Computed values

Task: estimate the rVV10 result for Ge₂Bi₂S₅ in R3m.
Answer: C44 11.00 GPa and Voigt-Reuss-Hill Poisson ratio ν_VRH 0.319

Q: What does PET-OMAD-S (machine-learned potential) give for CuAu-ordered copper gallium disulfide?
A: The C44 is 48.28 GPa, the Voigt-Reuss-Hill Poisson ratio ν_VRH is 0.322, the longitudinal sound speed in the polycrystalline material is 5.353 km/s, the v_t (polycrystal) is 2.741 km/s and the θ_D from elastic constants is 347.1 K.
When CuGaS2 (I-42d) is measured, the Debye temperature is 356 K (T to 0 K limit).

Q: What does MACE-MPA-0 (machine-learned potential) give for AuZnSr₄ in P4/mmm?
A: The C44 is 2.55 GPa and the Voigt-Reuss-Hill Poisson ratio ν_VRH is 0.350.

Task: estimate the PET-OMat-S (machine-learned potential) result for Ga₃Ni₂CoZr₃ in P6̄2m.
Answer: C44 87.47 GPa, Voigt-Reuss-Hill Poisson ratio ν_VRH 0.312, longitudinal sound speed in the polycrystalline material 5.292 km/s, v_t (polycrystal) 2.764 km/s and θ_D from elastic constants 367.4 K

Q: What does PET-MAD-S 1.6 (machine-learned potential) give for In₅Ga₂P₃Bi₄ in R3m?
A: The C44 is 19.98 GPa, the Voigt-Reuss-Hill Poisson ratio ν_VRH is 0.316, the longitudinal sound speed in the polycrystalline material is 3.326 km/s, the v_t (polycrystal) is 1.727 km/s and the θ_D from elastic constants is 183.1 K.

Q: What does PET-MAD-S 1.6 (machine-learned potential) give for AlLaCa₂N in P4/mmm?
A: The C44 is 44.67 GPa, the Voigt-Reuss-Hill Poisson ratio ν_VRH is 0.222, the longitudinal sound speed in the polycrystalline material is 5.597 km/s, the v_t (polycrystal) is 3.346 km/s and the θ_D from elastic constants is 380.0 K.

Task: estimate the LDA result for TlScTe2 in R3m.
Answer: C44 26.16 GPa, Voigt-Reuss-Hill Poisson ratio ν_VRH 0.274, longitudinal sound speed in the polycrystalline material 3.202 km/s, v_t (polycrystal) 1.787 km/s and θ_D from elastic constants 191.7 K

Q: What does SevenNet-l3i5 (machine-learned potential) give for PdAuCu in I4mm?
A: The C44 is 72.28 GPa, the Voigt-Reuss-Hill Poisson ratio ν_VRH is 0.388, the longitudinal sound speed in the polycrystalline material is 3.799 km/s, the v_t (polycrystal) is 1.627 km/s and the θ_D from elastic constants is 221.8 K.

Q: What does r²SCAN give for erbium dialuminide in P6/mmm?
A: The C44 is 84.46 GPa, the highest spin moment of any atom is 2.868 Bohr magnetons, the Voigt-Reuss-Hill Poisson ratio ν_VRH is 0.153, the longitudinal sound speed in the polycrystalline material is 5.264 km/s, the v_t (polycrystal) is 3.369 km/s and the θ_D from elastic constants is 404.3 K.
When ErAl2 (Fd-3m) is measured, the ordered moment is 8.3 μB (for Er, neutron powder diffraction).

Q: What does PET-OMAD-S (machine-learned potential) give for Sn₃Ge₃Pb₂ in R3m?
A: The C44 is 16.21 GPa, the Voigt-Reuss-Hill Poisson ratio ν_VRH is 0.307, the longitudinal sound speed in the polycrystalline material is 3.209 km/s, the v_t (polycrystal) is 1.692 km/s and the θ_D from elastic constants is 178.1 K.

Q: What does GGA-PBEsol give for Al₆TiZr in P4/mmm?
A: The C44 is 81.56 GPa, the Voigt-Reuss-Hill Poisson ratio ν_VRH is 0.230, the longitudinal sound speed in the polycrystalline material is 7.322 km/s, the v_t (polycrystal) is 4.338 km/s and the θ_D from elastic constants is 566.0 K.

Task: estimate the PET-OMat-S (machine-learned potential) result for In2AlNAs2 in I-4m2.
Answer: C44 41.40 GPa, Voigt-Reuss-Hill Poisson ratio ν_VRH 0.288, hardness (Vickers, empirical estimate) 5.194 GPa, longitudinal sound speed in the polycrystalline material 4.727 km/s, v_t (polycrystal) 2.580 km/s and θ_D from elastic constants 303.4 K

Q: What does PET-OMAD-S (machine-learned potential) give for AlB4N5 in R3m?
A: The C44 is 181.4 GPa, the Voigt-Reuss-Hill Poisson ratio ν_VRH is 0.196, the hardness (Vickers, empirical estimate) is 35.36 GPa, the longitudinal sound speed in the polycrystalline material is 13.39 km/s, the v_t (polycrystal) is 8.238 km/s and the θ_D from elastic constants is 1432 K.

Task: estimate the SevenNet-l3i5 (machine-learned potential) result for PdRu₅Si₄ in P4/mmm.
Answer: C44 20.85 GPa, Voigt-Reuss-Hill Poisson ratio ν_VRH 0.420, longitudinal sound speed in the polycrystalline material 5.794 km/s, v_t (polycrystal) 2.155 km/s and θ_D from elastic constants 308.8 K

Q: What does MACE-MPA-0 (machine-learned potential) give for Ca2SnTe3 in P-3m1?
A: The C44 is 31.39 GPa, the Voigt-Reuss-Hill Poisson ratio ν_VRH is 0.238, the longitudinal sound speed in the polycrystalline material is 3.739 km/s, the v_t (polycrystal) is 2.193 km/s and the θ_D from elastic constants is 225.4 K.

Task: estimate the HISS result for Ag4SrP2 in R-3m.
Answer: C44 25.71 GPa, Voigt-Reuss-Hill Poisson ratio ν_VRH 0.320, longitudinal sound speed in the polycrystalline material 3.983 km/s, v_t (polycrystal) 2.050 km/s and θ_D from elastic constants 252.1 K

Q: What does GGA-PBEsol give for InCu₄Co in F4̄3m (remark: not the ground state)?
A: The C44 is 60.16 GPa, the highest spin moment of any atom is 1.115 Bohr magnetons, the Voigt-Reuss-Hill Poisson ratio ν_VRH is 0.347, the longitudinal sound speed in the polycrystalline material is 4.801 km/s, the v_t (polycrystal) is 2.322 km/s and the θ_D from elastic constants is 332.2 K.

Task: estimate the MACE-MPA-0 (machine-learned potential) result for Bi₂Sr₂Ba₂O in I4/mmm.
Answer: C44 17.99 GPa, maximum phonon frequency at Γ (simulation cell) 176.7 cm-1, Voigt-Reuss-Hill Poisson ratio ν_VRH 0.271, longitudinal sound speed in the polycrystalline material 3.203 km/s, v_t (polycrystal) 1.794 km/s and θ_D from elastic constants 180.1 K

Task: estimate the GGA-PBEsol result for Ni₄PdCr in F4̄3m (remark: not the ground state).
Answer: C44 99.52 GPa, highest spin moment of any atom 2.324 Bohr magnetons, Voigt-Reuss-Hill Poisson ratio ν_VRH 0.295, longitudinal sound speed in the polycrystalline material 5.707 km/s, v_t (polycrystal) 3.076 km/s and θ_D from elastic constants 452.4 K

Q: What does PET-MAD-S 1.6 (machine-learned potential) give for HfRhPt in P63/mmc?
A: The C44 is 32.99 GPa, the Voigt-Reuss-Hill Poisson ratio ν_VRH is 0.370, the longitudinal sound speed in the polycrystalline material is 4.110 km/s, the v_t (polycrystal) is 1.867 km/s and the θ_D from elastic constants is 247.3 K.

Q: What does PET-OMAD-S (machine-learned potential) give for AgSrO₂ in P4/mmm?
A: The C44 is 23.98 GPa, the Voigt-Reuss-Hill Poisson ratio ν_VRH is 0.294, the longitudinal sound speed in the polycrystalline material is 4.986 km/s, the v_t (polycrystal) is 2.691 km/s and the θ_D from elastic constants is 366.7 K.

Q: What does Stillinger-Weber (force field) give for Zn₂Cd₃Se₂Te₃ in R3m?
A: The C44 is 21.84 GPa, the Voigt-Reuss-Hill Poisson ratio ν_VRH is 0.302, the longitudinal sound speed in the polycrystalline material is 3.755 km/s, the v_t (polycrystal) is 2.001 km/s and the θ_D from elastic constants is 216.4 K.

Q: What does PET-OMat-S (machine-learned potential) give for Al₂CuHf in P4/mmm?
A: The C44 is 83.30 GPa, the Voigt-Reuss-Hill Poisson ratio ν_VRH is 0.257, the longitudinal sound speed in the polycrystalline material is 5.111 km/s, the v_t (polycrystal) is 2.922 km/s and the θ_D from elastic constants is 382.6 K.

Task: estimate the SevenNet-0 (machine-learned potential) result for Ni₂PtHf in P4/mmm.
Answer: C44 63.43 GPa, Voigt-Reuss-Hill Poisson ratio ν_VRH 0.349, longitudinal sound speed in the polycrystalline material 4.246 km/s, v_t (polycrystal) 2.046 km/s and θ_D from elastic constants 282.6 K

Task: estimate the MACE-MPA-0 (machine-learned potential) result for Ga₂Ti₃Hf in P3̄m1.
Answer: C44 74.60 GPa, Voigt-Reuss-Hill Poisson ratio ν_VRH 0.258, longitudinal sound speed in the polycrystalline material 5.510 km/s, v_t (polycrystal) 3.145 km/s and θ_D from elastic constants 404.8 K

Q: What does GGA-PBEsol give for Mn₂MoSi in Fm3̄m?
A: The C44 is 128.2 GPa, the Voigt-Reuss-Hill Poisson ratio ν_VRH is 0.305, the longitudinal sound speed in the polycrystalline material is 7.402 km/s, the v_t (polycrystal) is 3.917 km/s and the θ_D from elastic constants is 574.3 K.

Task: estimate the SOGGA11 result for GaNiP in F4̄3m.
Answer: C44 24.84 GPa, Voigt-Reuss-Hill Poisson ratio ν_VRH 0.422, longitudinal sound speed in the polycrystalline material 4.762 km/s, v_t (polycrystal) 1.753 km/s and θ_D from elastic constants 240.3 K

Task: estimate the PET-OMAD-S (machine-learned potential) result for BiNaSSe in R3m.
Answer: C44 25.97 GPa, Voigt-Reuss-Hill Poisson ratio ν_VRH 0.234, longitudinal sound speed in the polycrystalline material 3.469 km/s, v_t (polycrystal) 2.044 km/s and θ_D from elastic constants 230.8 K

Task: estimate the GFN1-xTB (tight binding) result for ZnPb₃Se₄ in P4/mmm.
Answer: C44 15.60 GPa, Voigt-Reuss-Hill Poisson ratio ν_VRH 0.312, longitudinal sound speed in the polycrystalline material 3.868 km/s, v_t (polycrystal) 2.023 km/s and θ_D from elastic constants 229.6 K

Task: estimate the MACE-MPA-0 (machine-learned potential) result for Ta2RuAl3 in P63/mmc.
Answer: C44 95.93 GPa, Voigt-Reuss-Hill Poisson ratio ν_VRH 0.302, longitudinal sound speed in the polycrystalline material 5.494 km/s, v_t (polycrystal) 2.926 km/s and θ_D from elastic constants 390.1 K

Q: What does SOGGA11 give for Mg₂SrP₂ in I4/mmm?
A: The C44 is 0.18 GPa.

Task: estimate the PET-OMAD-S (machine-learned potential) result for InGaAlP3 in P3m1.
Answer: C44 31.80 GPa, Voigt-Reuss-Hill Poisson ratio ν_VRH 0.288, hardness (Vickers, empirical estimate) 5.518 GPa, longitudinal sound speed in the polycrystalline material 5.654 km/s, v_t (polycrystal) 3.085 km/s and θ_D from elastic constants 365.9 K